First-principles data

At the HSE06+D3 level, Fe₂Ge₃ in P4̄c2 shows a calculated energy band gap of 0.08 eV.
At the r²SCAN0 level, 2H-MoSe2 in P63/mmc shows a stiffness matrix element C33 of 18.3 GPa, a stiffness matrix element C44 of 7.8 GPa and a stiffness matrix element C66 of 72.5 GPa. Experiment gives it a C33 of 54.9 GPa (femtosecond pump-probe), a C44 of 17.75 GPa (Raman spectroscopy) and a C66 of 71 GPa (single crystal, micro-Brillouin light scattering).
At the LC-ωPBE level, TiOBr in Pmmn (on the r2SCAN+U+rVV10 structure) shows a calculated smallest direct gap of 8.28 eV. As measured, it has a band gap of 1.65 eV.
According to DFT-PBEsol, PbVO₂(SeO₃)F in Pbca has a formation energy per atom of -1.75 eV per atom.
According to vdW-DF3-opt2, Si (silicon) has an ω_TO(Γ) of 507 cm-1 and an ω_LO(q → 0) of 507 cm-1. As measured, it has a zone-centre TO phonon of 519.5 cm⁻¹ (diamond, Raman) and a zone-centre LO phonon of 520 cm⁻¹ (single crystal, wafer substrate, Raman).
According to optB88-vdW, magnesite (magnesium carbonate) has a formation energy per atom of -2.24 eV per atom. In the lab, MgCO3 (R-3c) shows a formation enthalpy of -2.291 eV/atom (298 K).
According to revPBE, ZnCr2Se4 in Fd-3m has a local spin moment on Cr of 2.87 Bohr magnetons. Measurements on it find an ordered moment of 3 μB (for Cr, 4.2 K).
At the r²SCAN+rVV10 with independent particles and HSE06's gap, where absorption reaches 1 per μm level, Cs₂CdSn₃Se₈ in P2₁2₁2₁ (after r2SCAN+rVV10 structural relaxation) shows a calculated optical band gap energy of 2.10 eV. Measurements on it find a band gap of 2.16 eV (orthorhombic).